Calculated properties

At the DFT-PBEsol level, cubic Rb2PdH6 (space group Fm-3m) (-1.6% uniaxial strain along [110]) (remark: without LO-TO splitting) shows a top zone-centre optical mode of 1952 1/cm.
According to hybrid DFT (HSE06), MoPt2Zn (space group P4/mmm) (remark: without LO-TO splitting) has a top zone-centre optical mode of 232 1/cm.
At the hybrid DFT (HSE06) level, rhombohedral InBiTe2 (space group R-3m) (remark: without LO-TO splitting) shows a top zone-centre optical mode of 108 1/cm.
According to hybrid DFT (HSE06), Ge5SSeTe3 (space group Cm) (-1% biaxial strain in the (001) plane) (remark: without LO-TO splitting) has a top zone-centre optical mode of 249 1/cm.
At the optB88-vdW level, In2ZrF6 (space group P-3m1) (-3.6% biaxial strain in the (0001) plane) (remark: without LO-TO splitting) shows a top zone-centre optical mode of 558 1/cm.
At the DFT (r2SCAN) level, alpha-NbPd3 (-1.5% biaxial strain in the (110) plane, other dimensions held) (remark: without LO-TO splitting) shows a top zone-centre optical mode of 228 1/cm.
At the DFT-PBEsol level, rhombohedral NaICl2 (space group R-3m) (remark: without LO-TO splitting) shows a top zone-centre optical mode of 257 1/cm.
At the DFT (r2SCAN) level, PbZn3SSe3 (space group P3m1) (remark: without LO-TO splitting) shows a top zone-centre optical mode of 281 1/cm.
At the DFT-PBEsol level, trigonal YScCu2Ge2 (space group P3m1) (on the lattice of YScAu2Ge2) (remark: without LO-TO splitting) shows a top zone-centre optical mode of 224 1/cm.
Experiment gives ZrS2 (P-3m1) a highest zone-centre phonon of 335 cm⁻¹ (Raman at room temperature). According to rVV10, ZrS2 (space group R-3m) (remark: without LO-TO splitting) has a top zone-centre optical mode of 311 1/cm.
According to hybrid DFT (HSE06), rhombohedral ScIn3AlN5 (space group R3m) (remark: without LO-TO splitting) has a top zone-centre optical mode of 755 1/cm.
According to DFT-PBEsol, cubic NaLaRuH6 (space group F-43m) (+4.5% shear strain between [001] and [110]) (remark: without LO-TO splitting) has a top zone-centre optical mode of 1802 1/cm.
According to DFT (r2SCAN), trigonal Si6GeC5 (space group P31m) (+3% shear strain between [1-100] and [0001]) (remark: without LO-TO splitting) has a top zone-centre optical mode of 817 1/cm.
At the DFT-PBEsol level, Be2Zn3CdSe2Te4 (space group C2) (+2% uniaxial strain along [100]) (remark: without LO-TO splitting) shows a top zone-centre optical mode of 462 1/cm.
According to EAM (force field), tetragonal Ta3Co (space group P4/mmm) (remark: without LO-TO splitting) has a top zone-centre optical mode of 198 1/cm.
According to DFT-PBEsol, rhombohedral ScAgS2 (space group R-3m) (remark: without LO-TO splitting) has a top zone-centre optical mode of 396 1/cm.
When unstrained Ge (4-layer polytype, P63/mmc) is measured, the highest zone-centre phonon is 299 cm⁻¹ (powder, Raman). According to DFT (r2SCAN), hexagonal-diamond Ge (space group P63/mmc) (-1.2% biaxial strain in the (11-20) plane) (remark: without LO-TO splitting) has a top zone-centre optical mode of 302 1/cm.
At the DFT (r2SCAN) level, tetragonal Pb4S2SeTe (space group I-42m) (remark: without LO-TO splitting) shows a top zone-centre optical mode of 188 1/cm.
According to DFT (r2SCAN), InGaPSb (space group R3m) (+3.6% uniaxial strain along [0001]) (remark: without LO-TO splitting) has a top zone-centre optical mode of 303 1/cm.
According to vdW-DF-cx, tetragonal MgZnS2 (space group I-42d) (+3% uniaxial strain along [110]) (remark: without LO-TO splitting) has a top zone-centre optical mode of 343 1/cm.
According to DFT (r2SCAN), tetragonal Hg2SnGeP4 (space group I-4) (remark: without LO-TO splitting) has a top zone-centre optical mode of 364 1/cm.
At the DFT (r2SCAN) level, YNiHgGe2 (space group I-4m2) (+2.25% biaxial strain in the (001) plane) (remark: without LO-TO splitting) shows a top zone-centre optical mode of 272 1/cm.
At the hybrid DFT (HSE06) level, orthorhombic Hf2VSi2Ge (space group Cmmm) (remark: without LO-TO splitting) shows a top zone-centre optical mode of 360 1/cm.
At the hybrid DFT (HSE06) level, cubic NbNi5 (space group F-43m) (at 6 GPa) (remark: without LO-TO splitting) shows a top zone-centre optical mode of 472 1/cm.
Measurements on Sn (diamond cubic (alpha-Sn), Fd-3m) find a highest zone-centre phonon of 198 cm⁻¹ (film, 300 K, Raman spectroscopy). At the DFT (r2SCAN) level, alpha-Sn (-0.5% biaxial strain in the (110) plane) (remark: without LO-TO splitting) shows a top zone-centre optical mode of 191 1/cm.
At the r2SCAN+D3(BJ) level, trigonal GaBiCl6 (space group P312) (remark: without LO-TO splitting) shows a top zone-centre optical mode of 276 1/cm.
At the DFT (r2SCAN) level, RbAuSeTe2 (space group C2/c) (remark: without LO-TO splitting) shows a top zone-centre optical mode of 189 1/cm.
At the PET-OMAD-S (machine-learned potential) level, rhombohedral GaAlB2N4 (space group R3m) (remark: without LO-TO splitting) shows a top zone-centre optical mode of 1147 1/cm.
According to DFT-PBEsol, AlB5P5As (space group Pm) (-1% uniaxial strain along [010]) (remark: without LO-TO splitting) has a top zone-centre optical mode of 754 1/cm.
At the SevenNet-l3i5 (machine-learned potential) level, tetragonal AgNi2AlO4 (space group I-42m) (-1.2% biaxial strain in the (110) plane) (remark: doubtful: the cells may differ in a second way, such as a distortion that only some of them made, so their differences needn't come from the stated change; without LO-TO splitting) shows a top zone-centre optical mode of 668 1/cm.
At the DFT (r2SCAN) level, trigonal K3Ta2PO9 (space group P-3m1) (remark: without LO-TO splitting) shows a top zone-centre optical mode of 915 1/cm.
At the DFT (LDA) level, cubic MgTaRuIr (space group F-43m) (remark: without LO-TO splitting) shows a top zone-centre optical mode of 338 1/cm.